First-principles data

trigonal C3 Nb1 Si2 (space group No. 156)
functional: SevenNet-0 (machine-learned potential)
softest optical mode frequency at q = 0 (negative if unstable): 63.37 cm⁻¹

CsPbCl2Br (space group P4/mmm)
functional: GW (G0W0@PBE)
calculated bandgap energy: 3.03 eV
observed: CsPbCl2Br (alloy, Pnma): band gap 2.88 eV

orthorhombic Ge1 O8 Si3 (space group No. 47), -1.5% strain applied along the [001] axis
functional: rigid-ion Morse (force field)
strain energy Es: 2.781 meV atom⁻¹
tension-positive uniaxial stress: -7.031 GPa

CuCrO2 (space group C2/m), +1% biaxial strain in the (001) plane
functional: mBJ
remark: doubtful
hole effective mass (harmonic mean over directions): 1.511 m_e

In3GaSbBi3 (space group Pmm2), -0.5% uniaxial strain along [100]
functional: DFT-PBEsol
distance from Bi to its farthest first-shell neighbor: 3.133 angstrom
average Poisson strain: 0.220 %

Mo1 Se2 Te2 Zr1, 2D sheet
functional: MACE-MPA-0 (machine-learned potential)
formation enthalpy: -0.69 eV atom⁻¹

Ga1 P1
functional: PBE+SOC
remark: doubtful
electron effective mass m*: 0.10 m_e
observed: electron mass 0.25 m_e (n-type, cyclotron mass, B along [100], pulsed-field cyclotron resonance)

monoclinic Ag1 Hg1 Pd2 (space group No. 12), (010) plane strained biaxially by +1%
functional: DFT-PBE
V/N: 17.4 Å^3/atom

BaSrTiPbO6 (space group Pmm2), +0.8% biaxial strain in the (001) plane
functional: DFT-r2SCAN
electron effective mass m*: 0.48 m_e

orthorhombic Hg1 Se3 Zn2 (space group No. 71)
functional: PBE+D3
calculated bandgap energy: 0.00 eV

tetragonal As1 Bi1 Ga2 (space group No. 115), 1 GPa
functional: DFT-r2SCAN
relative volume change: -1.780 %

orthorhombic O6 Pb2 Ti1 Zr1 (space group No. 25)
functional: DFT-PBEsol
remark: doubtful: it includes the strain energy of another functional's geometry
formation enthalpy: -2.44 eV atom⁻¹

ZrTiSi4 (space group C2/m), -1% biaxial strain in the (010) plane
functional: TPSS
D(E) averaged from about 0.4 eV below to about 0.4 eV above EF: 0.308 states/eV per atom

tetragonal O2 Pb1 Sn1 (space group No. 99)
functional: optB88-vdW
C11: 67.66 GPa
C12: 72.00 GPa
C13: 13.76 GPa
C33: 21.50 GPa
C44: 16.78 GPa

SnW2S3Se3, sheet
functional: DFT-PBEsol
mean NN distance: 2.480 angstrom
geometric thickness (center to center of the outermost atoms): 3.205 angstrom
lattice parameter a: 5.947 angstrom
mean Sn-site bond distance (CN = 6): 2.728 angstrom

antiperovskite Ca3PbO (space group Pm-3m), at 2 GPa
functional: DFT-PBE
V/N: 22.4 Å^3/atom
observed: Ca3PbO (Pm-3m) at ambient pressure: volume 22.77 Å³/atom (diffraction)

Pt (space group Fm-3m)
functional: CHGNet 0.3.0 (machine-learned potential)
polycrystalline longitudinal elastic wave velocity vl: 3.640 km s⁻¹
polycrystalline transverse sound velocity: 1.154 km s⁻¹
θD^el: 156.1 K
observed: longitudinal speed of sound 4.15 km/s, transverse speed of sound 1690 m/s (fcc), Debye temperature 240 K (low-temperature value)

rhombohedral Al2 Mg1 O6 Zr1 (space group No. 155), 6 GPa
functional: HSE06@PBE
calculated smallest valence-to-conduction band gap at the same k-point: 5.692 eV

tetragonal Co2 Fe3 (space group No. 139), +2.25% biaxial (001) strain at constant perpendicular cell length
functional: MEAM (force field)
strain energy Es: 15.11 meV atom⁻¹
⟨σ∥⟩ (tension positive): 8.737 GPa

rock-salt HfC, (001) plane strained biaxially by -0.8%
functional: PET-OMat-S (machine-learned potential)
strain energy Es: 2.792 meV atom⁻¹
⟨σ∥⟩ (tension positive): -4.539 GPa

cubic Cd1 Fe5 O8 (space group No. 216)
functional: DFT-PBE
D(E) averaged from about 0.4 eV below to about 0.4 eV above EF: 0.540 states/eV per atom
near-EF spin polarization: -40.17 %
largest local spin magnetic moment μ_spin: 3.828 μB

θ-CuGa2, (001) plane strained biaxially by -0.75%
functional: DFT-r2SCAN
D(E) averaged from about 0.2 eV below to about 0.2 eV above EF: 0.239 states/eV per atom
mean Fermi speed: 11.26 10⁵ m/s
strain energy Es: 1.003 meV atom⁻¹
⟨σ∥⟩ (tension positive): -1.315 GPa

rhombohedral As1 Cd1 Cl1 Zn1 (space group No. 160), 0.5 GPa
functional: DFT-PBEsol
calculated bandgap energy: 0.00 eV

Br6 Cd1 Ni2, 2D sheet, -2% in-plane uniaxial strain perpendicular to the shortest lattice vector
functional: MACE-MPA-0 (machine-learned potential)
strain energy Es: 1.752 meV atom⁻¹
σ2D (uniaxial, tensile positive): -0.662 N/m

tetragonal Cd1 In2 Se4 (space group No. 121), 1.5 GPa
functional: DFT-PBE
lattice parameter a: 5.813 angstrom
c-axis length: 11.86 angstrom
density: 5.451 g cm⁻³
mean NN distance: 2.632 angstrom
minimum first-shell coordination distance d_min of In: 2.625 angstrom
distance from In to its farthest first-shell neighbor: 2.625 angstrom
observed: Cd1 In2 Se4 (P-42m) at ambient pressure: density 5.54 g/cm³ (direct experimental density, not x-ray)

Ga4 S3 Se1, 2D sheet
functional: DFT-r2SCAN
remark: doubtful
hole effective mass (harmonic mean over directions): 2.714 m_e

tetragonal Cl2 K1 Rb1 (space group No. 123), +0.5% strain applied along the [100] axis
functional: DFT-r2SCAN
calculated smallest valence-to-conduction band gap at the same k-point: 5.607 eV

rhombohedral S1 Se1 Sn1 (space group No. 160)
functional: DFT (LDA)
D(E) averaged from about 0.2 eV below to about 0.2 eV above EF: 0.338 states/eV per atom
mean Fermi speed: 5.881 10⁵ m/s

hexagonal I3 Sb1 (space group No. 173)
functional: AM05
V/N: 46.1 Å^3/atom
observed: I3 Sb1 (R-3): volume 42.20 Å³/atom (diffraction)

orthorhombic Mo3 S6 Se2 W1 (space group No. 25), +2.4% shear, axes [100] and [001]
functional: PET-MAD-S 1.6+D3(BJ) (machine-learned potential)
strain energy Es: 2.674 meV atom⁻¹
τ: 1.968 GPa

cubic Se4 Tl3 V1 (space group No. 217), (001) plane strained biaxially by -3%
functional: DFT-PBEsol
strain energy Es: 10.52 meV atom⁻¹
⟨σ∥⟩ (tension positive): -1.962 GPa

BiSbSe3 (space group C2/m)
functional: DFT-r2SCAN
remark: doubtful: it includes the strain energy of another functional's geometry
formation enthalpy: -0.34 eV atom⁻¹